First-principles data

Within PBEsol, CuZnO2 (P3m1, no. 156) is found to have a net magnetization of 0.0 μB/atom.
Within PBEsol, Sn2TiTaO6 (Pmm2, no. 25) (+1% (001) biaxial strain) is found to have a calculated band gap of 0.0 eV.
Within RPBE, TiMoSi4 (Amm2, no. 38) is found to have a DOS within ~0.2 eV of E_F of 0.586 states/eV per atom.
Al4P3As (Pm, no. 6) (+1.5% (100) biaxial strain) was studied in PBEsol, where its V/N equals 21 Å³ per atom.
Within r2SCAN, VCuI2H (P2/m) (on the lattice of VCuI2F) is found to have a calculated band gap of 0.7 eV.
MgHgSeTe (Pmm2, no. 25) (in the unit cell of MgMnSeTe) was studied in WC, where its calculated band gap equals 0.4 eV.
cubic perovskite lead metastannate (Pm-3m, no. 221) was studied in HSEsol, where its calculated E_g (direct) equals 3.567 eV. Experimentally, PbSnO3 (Fd-3m) has a band gap of 2.8 eV (powder, UV-vis diffuse reflectance).
TiPdZn2 (P4/mmm) was studied in PBEsol, where its DOS within ~0.2 eV of E_F equals 0.814 states/eV per atom and its avg. Fermi velocity v_F equals 3.451 10⁵ m/s.
Within GW (G0W0@LDA), SnSiO4 (Cmmm, no. 65) is found to have a calculated E_g (direct) of 4.330 eV.
SnSi3O8 (C2) (+1% biaxial strain in the (001) plane) was studied in PBE (remark: doubtful), where its directionally averaged hole effective mass (harmonic mean) equals 3.040 m_0.
Within TPSS, L21 FeCo2In (+2% uniaxial strain parallel to [111]) is found to have an avg. Fermi velocity v_F of 5.717 10⁵ m/s and a maximum site-projected spin moment of 2.804 Bohr magnetons.
Within Stillinger-Weber (force field), cadmium(II) telluride (CdTe) (P = 1 GPa) is found to have a V/N of 33 Å³ per atom. Experimentally, CdTe (F-43m) at ambient pressure has a volume of 34.01 Å³/atom (diffraction).
Within PBE, ε-Ag3Sn (+1.5% (001) biaxial strain) is found to have a longest Sn bond length in the first coordination shell of 3.090 Å and an out-of-plane strain ε_⊥ for the (001) orientation of -1.712 %.
Within PBEsol, a sheet of Bi2Sb2SeS3Te2 is found to have a softest optical mode frequency at q = 0 (negative if unstable) of 30.33 cm-1.
Within PBEsol, Ge3SiO8 (P2/m, no. 10) (+2.4% (010) biaxial strain) is found to have a V/N of 9 Å³ per atom.
An atomically thin sheet of lead monoselenide (PbSe) was studied in PBE (remark: doubtful), where its E_vac − E_VBM equals 4.6 eV.
VTaO4 (I41md, no. 109) was studied in PBE, where its formation energy equals -2.6 eV/atom.
Within LDA, Ga2B2N3As (Pmm2, no. 25) (P = 2 GPa) is found to have a V/N of 13 Å³ per atom.
Within PBEsol, L10 AuCu (P4/mmm, no. 123) is found to have a DOS within ~0.2 eV of E_F of 0.286 states/eV per atom.
Within SevenNet-0 (machine-learned potential), SrCaCr2O4 (I4/mmm, no. 139) (remark: not the ground state; without LO-TO splitting) is found to have a top zone-centre optical mode of 524 cm-1.
Within PET-OMat-S (machine-learned potential), Ga3AlP4 (R3m) is found to have a V/N of 21 Å³ per atom.
Within r2SCAN+D3(BJ), WMoSe4 (P-6m2, no. 187) (under biaxial strain of +2% in the (0001) plane, other dimensions fixed) is found to have an electron effective mass m* of 0.68 m_0.
EuMn6Fe6B6 (R-3m, no. 166) was studied in PBE+U, where its formation energy equals -0.2 eV/atom.
GeVCSn (Pmm2, no. 25) was studied in MACE-MPA-0 (machine-learned potential) (remark: doubtful: it relaxed to a cell whose proportions differ from the given one's by over 8%), where its softest optical mode frequency at q = 0 (negative if unstable) equals 36.57 cm-1.